{"compound": "AlWN2", "space_group": "P-3m1, #164", "method": "PBEsol", "bulk modulus B0 [GPa]": 328}
{"compound": "BN", "space_group": "P-6m2, #187", "method": "rev-vdW-DF2", "bulk modulus B0 [GPa]": 140, "experimental value": "BN (cubic, F-43m): bulk modulus 387 GPa"}
{"compound": "InAlN2", "space_group": "P3m1, #156", "method": "PET-MAD-S 1.6 (machine-learned potential)", "bulk modulus B0 [GPa]": 170}
{"compound": "BeZn2S2Se", "space_group": "Imm2, #44", "method": "PBEsol", "bulk modulus B0 [GPa]": 79}
{"compound": "Zn2GaAl3O8", "space_group": "Cm, #8", "method": "MACE-MPA-0 (machine-learned potential)", "bulk modulus B0 [GPa]": 181}
{"compound": "Zn4SeTe3", "space_group": "P3m1, #156", "method": "PBEsol", "bulk modulus B0 [GPa]": 53}
{"compound": "CsMgCl3", "space_group": "R-3m, #166", "method": "MACE-MPA-0 (machine-learned potential)", "bulk modulus B0 [GPa]": 19}
{"compound": "Pb3Si", "space_group": "P3m1, #156", "method": "PBE+D3", "bulk modulus B0 [GPa]": 28}
{"compound": "SiSe2", "space_group": "P3221", "method": "MACE-MPA-0 (machine-learned potential)", "bulk modulus B0 [GPa]": 24}
{"compound": "HfZrI4Cl4", "space_group": "P2, #3", "method": "SevenNet-l3i5+D3(BJ) (machine-learned potential)", "bulk modulus B0 [GPa]": 10}
{"compound": "Mg6S5Te", "space_group": "P3m1, #156", "method": "MACE-MPA-0 (machine-learned potential)", "bulk modulus B0 [GPa]": 49}
{"compound": "InGaAlN3", "space_group": "Cmc2_1, #36", "method": "MACE-MPA-0 (machine-learned potential)", "bulk modulus B0 [GPa]": 150}
{"compound": "Zn2Cd2Se3Te", "space_group": "P3m1, #156", "method": "PBEsol", "bulk modulus B0 [GPa]": 54}
{"compound": "Ir", "method": "PW91", "bulk modulus B0 [GPa]": 344, "experimental value": "bulk modulus 355 GPa"}
{"compound": "HfNbWC3", "space_group": "P3m1, #156", "method": "MACE-MPA-0 (machine-learned potential)", "bulk modulus B0 [GPa]": 334}
{"compound": "Au", "space_group": "I4/mmm, #139", "method": "EAM (force field)", "bulk modulus B0 [GPa]": 156, "experimental value": "Au (fcc, Fm-3m): bulk modulus 180 GPa"}